Computed values

## Zn$_{6}$S$_{5}$Te (space group Cm), +1% [010] uniaxial strain
PET-OMat-S (machine-learned potential) results
atomic volume: 21.7 Å^3/atom

## rock salt SrO (space group Fm$\bar{3}$m)
AFQMC results
atomic volume: 17.1 Å^3/atom
expt.: volume 14.99 Å³/atom (diffraction)